Computed values

LaRuP [P63/mmc] | DFT-r2SCAN | formation enthalpy: -1.06 eV/atom
Hg4ZnSe2Te3 [Imm2, #44] | PBEsol+D3(BJ) (remark: doubtful: it includes the strain energy of another functional's geometry) | formation enthalpy: -0.13 eV/atom
RbIBr [C2/m, #12] | N12 | ⟨ε∞⟩: 3.355 | polarization-averaged long-wavelength refractive index: 1.832
In2TeSe [Cm] | vdW-DF3-opt2 | enthalpy of mixing ΔH_mix from the R3m end members InSe and InTe: 7.744 meV per atom
CuGaAl [P4/nmm, #129] | DFT-r2SCAN | bulk resistivity at room temperature: 6.0 uOhm cm
LiNbRhIn [F-43m, #216] | DFT-r2SCAN | electron effective mass: 0.32 m₀
Bi2O2S [Fmmm, #69] | DFT-HSE06 | maximum zone-centre vibrational frequency of the computational cell: 517.1 1/cm
CsH2N [P1, #1] | PBEsol+SOC | formation enthalpy: -0.40 eV/atom; vs experiment: CsH2N (P4/nmm): formation enthalpy -118.4 kJ/mol (powder, 298.15 K, National Bureau of Standards selected thermochemical value)